* NbIrSi (space group Pnma): GGA-PBEsol bulk modulus 264 GPa
* monoclinic Au3Cu3Pt2 (space group Pm), Pm chemical order, 43% hetero-pairs: SevenNet-0 (machine-learned potential) bulk modulus 149 GPa
* rhombohedral NaScTe2 (space group R-3m): MACE-MPA-0 (machine-learned potential) bulk modulus 30 GPa
* AgCu2GaSe4 (space group I-42m): PET-OMat-S (machine-learned potential) bulk modulus 59 GPa
* tetragonal C2RuSc (space group P4/nmm): GGA-PBEsol bulk modulus 209 GPa
* Ba5Al6 (space group P-6m2): PET-OMat-S (machine-learned potential) bulk modulus 26 GPa
* monoclinic S8SnTa2Ti (space group P2/m), lattice fixed to that of TiTa2VS8: rVV10 bulk modulus 60 GPa
* quaternary Heusler CoMnRhSn: MACE-MPA-0 (machine-learned potential) bulk modulus 174 GPa
* orthorhombic Co3GeSi (space group Cmcm): PET-OMat-S (machine-learned potential) bulk modulus 183 GPa
* hexagonal Ga2RuSc3Zn3 (space group P-62m): r²SCAN bulk modulus 96 GPa
* Hg5S3Se2 (space group Cm): SevenNet-0 (machine-learned potential) bulk modulus 45 GPa
* orthorhombic CoCu5 (space group Cmmm), pressure: 5 GPa: SevenNet-l3i5 (machine-learned potential) bulk modulus 209 GPa
* orthorhombic Cl5Na4Tl (space group Immm): PET-OMAD-S+D3(BJ) (machine-learned potential) bulk modulus 28 GPa
* orthorhombic ordered NbGa0.75Al0.25 (space group Pmm2): PET-OMat-S (machine-learned potential) bulk modulus 145 GPa
* hexagonal Ge4HfPd6 (space group P-6m2): GGA-PBEsol bulk modulus 172 GPa
* triclinic AuClI2K4 (space group P-1): PET-MAD-S 1.6 (machine-learned potential) bulk modulus 13 GPa
* hexagonal AsGa (space group P63/mmc): GGA-PBEsol bulk modulus 83 GPa; vs experimental value: AsGa (F-43m): bulk modulus 75.5 GPa (300 K, adiabatic)
* orthorhombic AlMnSc (space group Imma): MACE-MPA-0 (machine-learned potential) bulk modulus 86 GPa
* In4AlAs2Sb3 (space group Imm2): PET-MAD-S 1.6 (machine-learned potential) bulk modulus 49 GPa
* triclinic Fe7PdPt4 (space group P-1): PET-OMat-S (machine-learned potential) bulk modulus 157 GPa
* NaCl-type AsPu: GGA-PBEsol bulk modulus 86 GPa; vs experimental value: bulk modulus 69 GPa
* monoclinic C2Sc2Ta (space group C2/c): PET-MAD-S 1.6 (machine-learned potential) bulk modulus 121 GPa
* rhombohedral CuPtSn6 (space group R-3), lattice fixed to that of PtAgSn6: PET-OMAD-S (machine-learned potential) bulk modulus 51 GPa
* Pt4Au3Sn (space group I4/mmm): MACE-MPA-0 (machine-learned potential) bulk modulus 172 GPa